Simulation summary

Na2IrN in Cmcm / r2SCAN meta-GGA / energy of formation -0.15 eV per atom
orthorhombic ordered Ga0.5Al0.5Te in Cmc21, No. 36 / an optimally tuned hybrid (PBE-based, with a spin-orbit correction) / calculated excess of the least direct gap over the band gap, by the optimally tuned hybrid 0.09 eV
triclinic Ba7Cu8ZnSi16O48 in P1, No. 1 / HSE06 hybrid DFT / calculated least direct gap 3.85 eV / density 4.14 g/cm³
monoclinic NiHfO4 in P2/c, No. 13 / r2SCAN meta-GGA / calculated band gap 0.26 eV
rhombohedral Ba3Ir2O9 in R-3c, No. 167 / HSE06 hybrid DFT / calculated band gap 2.35 eV
tetragonal Cu4Be in I4/m, No. 87 / r2SCAN meta-GGA / energy of formation -0.02 eV per atom
monoclinic BeAl2SiO6 in C2, No. 5 / r2SCAN+rVV10 / bulk modulus 218 GPa
triclinic Ba3LaCu4OSe4F3 in P-1, No. 2 / r2SCAN meta-GGA / density 6.22 g/cm³ / energy above competing phases 47 meV/atom / cohesive energy 4.77 eV/atom
Sb8Te in C2/m, (20-3) surface / r2SCAN+rVV10 / work function 4.33 eV
BiGa(BO3)2 in C2 / HSE06 hybrid DFT / calculated least direct gap 5.94 eV
Cu2ZnSnS4 in I-4 / r2SCAN meta-GGA / energy of the cheapest swap of two unlike atoms 0.24 eV
rhombohedral RhCu9Al8 in R-3m, No. 166 / r2SCAN meta-GGA / energy of formation -0.30 eV per atom
monoclinic SbO(AsO4) in C2/c, No. 15 / r2SCAN+rVV10 / calculated band gap 2.93 eV
tetragonal Pt8Cu in I4/mmm, No. 139 / r2SCAN meta-GGA / bulk modulus 262 GPa
tetragonal Zr3Ir in P4/mmm, No. 123 / r2SCAN meta-GGA / volume 20.3 Å³ per atom [experiment: Zr3Ir (I-42m): volume 20.59 Å³/atom (diffraction)]
orthorhombic LiMnP3O9 in P212121, No. 19 / r2SCAN+U / energy of formation -2.48 eV per atom
MgZnGeO4 in P4122, interstitial Au / r2SCAN, against HSE06's band edges / defect's deepest level, from the nearer band edge 1.03 eV
orthorhombic SrPoO3 in P212121, No. 19 / r2SCAN meta-GGA / energy of formation -1.98 eV per atom
ReOs2Ir in Cmcm / r2SCAN meta-GGA / shear modulus 263 GPa / Young's modulus 651 GPa
anti-ThCr2Si2-type Gd2BiO2 / r2SCAN+rVV10 / volume 20.5 Å³ per atom
monoclinic Rh2SbTe3 in Pc, No. 7 / r2SCAN meta-GGA / net moment 0.00 μB per atom
orthorhombic Sr2HfSe4 in Pbca, No. 61 / r2SCAN+rVV10 / energy of formation -1.95 eV per atom
(10-10) hexagonal LaOs surface in P63/mmc, No. 194 / DFT-LDA / surface energy 1.17 J/m²
triclinic dicalcium diarsenate (Ca2As2O7) in P-1, No. 2 / r2SCAN meta-GGA / net moment 0.00 μB per atom